Simulation summary

| Crystal | Space group | Case | Method | Remark | Result | measured |
|---|---|---|---|---|---|---|
| Mo₂CuNiAl₈ | No. 123 | - | SevenNet-l3i5 (machine-learned potential) | - | volume 18 Å³ per atom | - |
| SrPd₂Ge₂ | No. 139 | lanthanum atom occupying a strontium lattice site (LaSr), 1 in every 5 substituted | GGA-PBE | - | density of states within about 0.4 eV of the Fermi level 0.566 states/eV per atom | - |
| α-CsHF₂ | - | neutral copper in an interstitial position (Cuᵢ), 32-atom supercell, referenced to the pure elements | r²SCAN | doubtful: it includes the strain energy of another functional's geometry | formation energy 2.8 eV | - |
| CdCo2O4 | Fd-3m | - | GGA-PBE | - | volume 11 Å³ per atom | - |
| ordered W₀.₅Mo₀.₅S₀.₅Te₁.₅ | No. 8 | nanosheet, 2 ML | HSE06@PBE | - | theoretical smallest direct gap 1.337 eV | - |
| Sc₂In₂AlGaN₆ | No. 8 | - | LDA | doubtful: it includes the strain energy of another functional's geometry | formation energy -1.1 eV per atom | - |
| MgGeP2 | I-42d | Bi substituting for Ge, 1 in 8 | GGA-PBEsol | - | substitution energy 1.6 eV | - |
| Sb4Se3Te3 | Pmn21 | - | PET-MAD-S 1.6+D3(BJ) (machine-learned potential) | - | formation energy -0.2 eV per atom | - |
| rutile HfO₂(001) surface | - | thickness t = 9.6 Å | LDA | - | electron affinity 2.6 eV | HfO2 (phase not stated): electron affinity 2.5 eV |
| ordered Cd₀.₂₅Zn₀.₇₅O | No. 38 | - | GGA-PBEsol | - | volume 13 Å³ per atom | - |
| Ti₄CN₃(110) surface | No. 123 | thickness t = 6.4 Å | LDA | - | work function 3.4 eV | - |
| orthorhombic SiP | Cmc21 | sheet, 1 layer | rev-vdW-DF2 | - | hole mass (harmonic mean over directions) 0.443 m_e | - |
| rock salt AgCl | No. 225 | neutral vacancy on the silver sublattice (VAg), supercell of 32 atoms, under silver-rich conditions | LDA | - | formation energy 0.0 eV | - |
| ordered GaSe₀.₇₅S₀.₂₅ | No. 156 | mercury atom occupying a gallium lattice site (HgGa) (site 2 of 8), Hg doping level: 12.5% | optB88-vdW | doubtful: a missing or small moment may come from starting with too little spin, or none | net spin moment of the cell 0.000 μB; largest spin moment on one atom 0.000 μB | - |
| NbW₂Mo₃C₆ | No. 156 | - | LDA | - | density of states within about 0.4 eV of the Fermi level 0.291 states/eV per atom | - |
| halite (NaCl) | - | (001)-oriented surface, thickness t = 5.6 Å | HSE06@PBE | - | theoretical band gap 6.4 eV | bulk NaCl (Fm-3m): band gap 8.5 eV |